When Ta7Mo5 (P4/mmm) is calculated with r2SCAN, the bulk modulus K is 231 GPa.

We ran r2SCAN on GdFe4B (P6/mmm) and found that its crystallographic density D_x is 8.18 g cm⁻³, its decomposition energy (negative if stable) is -7 meV atom⁻¹, its crystal binding energy relative to isolated atoms is 4.97 eV atom⁻¹ and its DOS(E_F) is 0.39 per eV per atom.

When LiBiSiO4 (Pnma) (gap: HSE06, wavelength: 589, thickness: 500) is calculated with r²SCAN with spin-orbit coupling, by independent particles and with the shift to HSE06's gap, at long wavelengths, the independent-particle refractive index with SOC in the long-wavelength limit is 2.01 and the static-limit birefringence Δn(0) at the independent-particle level (SOC included) is 0.073.

Measurements on Ba2FeWO6 (Fm-3m) find a volume of 13.46 Å³/atom (diffraction). We ran r2SCAN on Ba2FeWO6 double perovskite (Fm-3m) and found that its volume is 13.2 Å³ per atom.

When MgCo2 (Fd-3m) is calculated with r2SCAN, the modulus of elasticity in shear is 63 GPa and the E is 161 GPa.

We ran r²SCAN+rVV10 on Mg3TeO6 (R-3) and found that its volume is 10.9 Å³ per atom.

When CuFeO3 (R-3) (elements: metals) is calculated with r²SCAN+U, the formation energy of the most stable exchange antisite pair is 0.26 eV.

Measurements on CaAl4O7 (C2/c) find a volume of 12.40 Å³/atom (diffraction). When grossite (CaAl4O7) is calculated with r²SCAN, at 300 K with vibrations, the vibrationally corrected r²SCAN volume at room temperature is 12.52 Å³ per atom.

We ran r2SCAN on Ho2Tm2Ir3 (R-3m) and found that its bulk modulus K is 116 GPa.

When BaSe2S (P-421m) is calculated with HSE06, the theoretical energy band gap is 1.93 eV.

We ran r²SCAN's bands fitted to HSE06's (with spin-orbit coupling) on Ba3P14 (P21/c) and found that its HSE06 band gap of the underlying bands, including spin–orbit coupling is 2.44 eV.

Measurements on MnAu4 (I4/m) find a density of 16.7 g/cm³ (ordered tetragonal). We ran r2SCAN on MnAu4 (I4/m) and found that its crystallographic density D_x is 16.42 g cm⁻³, its decomposition energy (negative if stable) is -11 meV atom⁻¹, its crystal binding energy relative to isolated atoms is 3.58 eV atom⁻¹ and its DOS(E_F) is 0.29 per eV per atom.